First-principles data

compound	symmetry	system	theory	remark	highest Γ-point phonon frequency [cm-1]	measured
tetragonal Cd3Hg2SeTe4	I-4m2, tetragonal	-	PBEsol	without LO-TO splitting	156	-
tetragonal Y4Rh3Pd	P4/mmm, tetragonal	-	PBEsol	without LO-TO splitting	205	-
trigonal ZrNbAlC	P-3m1, trigonal	-	MACE-MPA-0 (machine-learned potential)	without LO-TO splitting	522	-
Hg3ZnSe4	R3m	-	PET-OMat-S (machine-learned potential)	without LO-TO splitting	199	-
tetragonal VAu	P4/nmm, tetragonal	under an applied pressure of 16 GPa	PBEsol	without LO-TO splitting	248	-
monoclinic Rb4TeSeS4	Cm, monoclinic	-	PBEsol	without LO-TO splitting	345	-
rhombohedral FrYSe2	R-3m, rhombohedral	ε_[11-20] = +0.8%, uniaxial	r2SCAN	without LO-TO splitting	201	-
monoclinic vanadium diphosphide	C2/m, monoclinic	-	PET-MAD-S 1.6 (machine-learned potential)	without LO-TO splitting	425	-
cubic ScRuNiGa	F-43m, cubic	-	HSE06	without LO-TO splitting	277	-
orthorhombic TaNb2	Cmcm, orthorhombic	-	PBEsol	without LO-TO splitting	204	-
rutile germanium oxide	-	+1.5% shear, axes [001] and [110]	HSE06	without LO-TO splitting	867	unstrained GeO2 (rutile-type, P42/mnm): highest zone-centre phonon = 873 cm⁻¹ (300 K, micro-Raman spectroscopy)
Cd2Be2SSe3	P3m1	-	PBEsol	without LO-TO splitting	592	-
monoclinic Ag2HgSnS3Se	Cm, monoclinic	ε_[010] = -1%, uniaxial	r2SCAN	without LO-TO splitting	332	-
W2IrNi	Pmm2	-	SOGGA11	doubtful: differences from other cells or methods may come from unequal k-meshes, smearings or other settings; without LO-TO splitting	219	-
rhombohedral CaNiCu2	R3m, rhombohedral	-	HSE06	without LO-TO splitting	248	-
rhombohedral CoNi2Ag	R-3m, rhombohedral	-	EAM (force field)	without LO-TO splitting	282	-
monoclinic KRbNa2ZrTe4	P2, monoclinic	-	r2SCAN	without LO-TO splitting	244	-
Sr2SF2	P-3m1	-	PET-MAD-S 1.6+D3(BJ) (machine-learned potential)	without LO-TO splitting	294	-
rhombohedral Sc2Pd3In2	R-3m, rhombohedral	-	MACE-MPA-0 (machine-learned potential)	without LO-TO splitting	193	-
hexagonal YTeF	P6_3mc, hexagonal	-	PBEsol	without LO-TO splitting	284	-
monoclinic GeCu2O4	C2/c, monoclinic	-	r2SCAN	without LO-TO splitting	779	-
orthorhombic NaRbO2	Imm2, orthorhombic	-	PBEsol	without LO-TO splitting	835	-
rhombohedral ZrGe2N4	R3m, rhombohedral	-	PET-OMAD-S+D3(BJ) (machine-learned potential)	without LO-TO splitting	883	-
BaCdCO3F2	P63/m	on the lattice of BaZnCO3F2	PBEsol	without LO-TO splitting	1480	-
orthorhombic GaInPSb	I2_12_12_1, orthorhombic	-	r2SCAN	without LO-TO splitting	319	-
orthorhombic HfTi2Ru3Al6	Imm2, orthorhombic	-	PBEsol	without LO-TO splitting	396	-
Na2Rh	Fm-3m	at 3 GPa	CHGNet 0.3.0 (machine-learned potential)	without LO-TO splitting	189	-
rhombohedral Zn2GaAl3O8	R-3m, rhombohedral	-1.2% (0001) biaxial strain	PBEsol	without LO-TO splitting	747	-
trigonal TiWNbC3	P3m1, trigonal	-	SevenNet-l3i5 (machine-learned potential)	without LO-TO splitting	649	-
tetragonal KHI2	I4/mcm, tetragonal	-	r²SCAN+D4	without LO-TO splitting	765	-
tetragonal Cu2ZnBr4	P-42m, tetragonal	-	AM05	without LO-TO splitting	214	-
trigonal CaInGeH	P3m1, trigonal	-	HISS	without LO-TO splitting	1213	-